A 2D sheet of GaS was studied in PBE, where its mean in-plane Young's modulus of the sheet equals 76.44 N/m.
AlCaLaO4 (I4mm, No. 107) was studied in PBE, where its energy of formation equals -3.14 eV per atom.
Within HSE06, a 2D sheet of ordered Sb2S1.5Se1.5 (-1% biaxial strain in its plane) (remark: doubtful) is found to have an electron affinity of 4.30 eV.
β-Ag2Te (P21/c) (-4.5% biaxial strain in the (010) plane, other dimensions held) was studied in PBEsol, where its energy relative to the unstrained cell equals 57.61 meV/atom and its mean in-plane stress, positive in tension equals -10.66 GPa.
Within PBEsol, HgO6Y2Zr (P21/c, No. 14) (remark: doubtful: it includes the strain energy of another functional's geometry) is found to have an energy of formation of -2.88 eV per atom.
B3CCrY (Pbam, No. 55) was studied in PBE, where its energy of formation equals -0.45 eV per atom.
Within PBEsol, AlLa2O6Sc (P4/mmm, No. 123) is found to have an elastic constant C13 of 99.39 GPa, an elastic constant C33 of 367.9 GPa and an elastic constant C44 of 30.14 GPa.
Within r2SCAN, PbSnTe2 (Pmm2) (remark: without LO-TO splitting) is found to have a top optical phonon of 88 cm⁻¹. In experiments on Pb0.5Sn0.5Te (alloy, cubic rocksalt, Fm-3m), the highest zone-centre phonon is 29.04 cm⁻¹ (5 K, inelastic neutron scattering).
LiCo2AlO4 (C2/m) was studied in PBEsol, where its net moment equals 0.75 μB per atom.
Within rev-vdW-DF2, Co3F8Na2 (R-3m, No. 166) is found to have an energy of formation of -2.10 eV per atom.
Within PET-OMat-S (machine-learned potential), Al3Ru2W3 (Pmm2, No. 25) (remark: without LO-TO splitting) is found to have a top optical phonon of 370 cm⁻¹.
In4TeSeS2 (P3m1) (+0.5% biaxial strain in the (0001) plane) was studied in PBE+D3(BJ), where its lattice constant a equals 4.059 Å, its lattice constant c equals 16.58 Å, its density equals 5.125 g/cm³, its mean distance to the nearest neighbour equals 2.657 Å, its shortest distance from S to its first shell of neighbours equals 2.582 Å and its longest distance from S to its first shell of neighbours equals 2.584 Å.
Within PBE, Cd4S3Te (Amm2) is found to have a volume of 28.5 Å³ per atom.
TeZn (P6422, No. 181) was studied in LDA, where its transverse speed of sound in a polycrystal equals 2.208 km/s and its elastic Debye temperature equals 251.4 K. When TeZn (F-43m) is measured, the Debye temperature is 223 K.
Within PBEsol, AlN2Y (C2/m, No. 12) is found to have a transverse speed of sound in a polycrystal of 4.397 km/s and an elastic Debye temperature of 631.3 K.
MgO (Fm-3m) (+2.4% biaxial strain in the (001) plane, other dimensions held) was studied in PBEsol, where its computed band gap equals 4.18 eV. Experimentally, unstrained MgO (Fm-3m) has a band gap of 7.8 eV (direct).